r2SCAN run on SmTeBr (space group Pnma) (remark: 4f moments left out) finished: net moment = 0.00 μB per atom
PBE, from the Fermi surface run on Y3GaGe2 (space group Cmcm) finished: mean plasma frequency = 2.95 eV
self-consistent phonons (a learned potential corrected by r²SCAN+rVV10, on DFT's structure as the potential relaxed it when warm) run on K2TlAsS3 (space group Cm), temperature: 300 finished: lowest static frequency in the superlattice at 300 K by SCPH in a potential corrected to r2SCAN = 22 cm⁻¹, static frequency of the softest mode that doubles the cell at 300 K by SCPH in a potential corrected to r2SCAN = 23 cm⁻¹, static frequency of the lowest optical mode at Γ at 300 K by SCPH in a potential corrected to r2SCAN = 52 cm⁻¹, static frequency of the lowest optical mode at Γ, if it's polar, at 300 K by SCPH in a potential corrected to r2SCAN = 52 cm⁻¹, anharmonicity σ at 300 K by SCPH in a potential corrected to r2SCAN = 0.26, volume at 300 K by SCPH in a potential corrected to r2SCAN = 27.87 Å³ per atom
r2SCAN run on AlO(OH) (space group Pmn21) finished: density = 3.53 g/cm³, energy above competing phases = 26 meV/atom, cohesive energy = 5.37 eV/atom [expt.: density 3.533 g/cm³ (δ)]
r2SCAN run on RhTeCl (space group C2/m) finished: hole mass in the heaviest direction = 3.28 mₑ, holes' distance to the next band at their edge = 0.65 eV, electrons' least distance to the next band, among the states near their edge = 0.30 eV, holes' least distance to the next band, among the states near their edge = 0.45 eV, mean hole mass within the layers in r2SCAN = 1.63 mₑ
r2SCAN run on Ca2PdPt2 (space group Immm) finished: net moment = 0.00 μB per atom
PBEsol run on Mg4HgIn (space group P4/mmm) finished: resistivity at 300 K = 7.2 μΩ cm
DD-r²SCANH with spin-orbit coupling run on CsSbO2 (space group Pma2) finished: calculated band gap = 4.05 eV
HSE06 run on Ruddlesden–Popper Sr3Ti2O7 (space group I4/mmm) finished: calculated band gap = 3.44 eV [expt.: band gap 3.14 eV (powder, UV-visible diffuse reflectance)]
r2SCAN run on LiLaOTe (space group P4/nmm) finished: energy of formation = -2.51 eV per atom
r²SCAN, of the electrons alone run on CuC4N3 (space group Ima2) finished: birefringence = 0.541, refractive index = 2.016
r²SCAN+D4 run on La2O2(SO4) (space group C2/c) finished: volume = 13.6 Å³ per atom
r²SCAN+rVV10 run on SnCl4 (space group P-43m) finished: density = 2.93 g/cm³, energy above competing phases = 6 meV/atom, cohesive energy = 2.92 eV/atom
r²SCAN+U run on CrO2H (space group R-3m) finished: calculated least direct gap = 3.36 eV
r²SCAN, from the Fermi surface run on ScZrPdN (space group Cmcm) finished: mean plasma frequency = 2.98 eV
r²SCAN+rVV10 run on LaThBeSi3 (space group Pmm2) finished: calculated band gap = 0.00 eV
r2SCAN run on YbRhIn5 (space group P4/mmm) finished: volume = 22.7 Å³ per atom [expt.: volume 22.45 Å³/atom (diffraction)]
r²SCAN+rVV10 run on B4SeS3 (space group R-3m) finished: volume = 14.4 Å³ per atom
r2SCAN run on Th2O(PO4)2 (space group Cmce) finished: net moment = 0.00 μB per atom
r²SCAN+rVV10 run on Na6O2(O2) (space group P-1) finished: net moment = 0.00 μB per atom
a calculation of masses (PBEsol's bands fitted to HSE06's, with spin-orbit coupling) run on ZrSeS (space group P3m1) finished: complexity factor of the electrons in HSE06 = 5.4, density-of-states mass of the electrons in HSE06 = 2.01 mₑ, electron mass in HSE06, in the lightest direction = 0.49 mₑ, electron mass in HSE06, in the heaviest direction = 2.09 mₑ, least vertical distance from the electrons' band to the next, near its edge, in HSE06 = 2.31 eV, assured complexity factor of the electrons in HSE06 = 5.4
r2SCAN run on Pb3IF5 (space group P-6m2) finished: density = 7.40 g/cm³, energy above competing phases = 94 meV/atom, cohesive energy = 3.74 eV/atom
r2SCAN run on Li12ScF15 (space group C2/m), temperature: 300 finished: lattice thermal conductivity in its best direction at 300 K by the Boltzmann equation in r2SCAN = 3.95 W/(m K), mean lattice thermal conductivity with one isotope of each element at 300 K by the Boltzmann equation in r2SCAN = 3.56 W/(m K), share of the heat-carrying phonons' scattering that is by four-phonon collisions at 300 K by the Boltzmann equation in r2SCAN = 12 %, free path beyond which half of the heat is carried at 300 K by the Boltzmann equation in r2SCAN = 8.9 nm
PBEsol with the coupling to phonons run on CuAu5 (space group P4/mmm) finished: Sommerfeld coefficient γ = 4.81 mJ/(mol K²)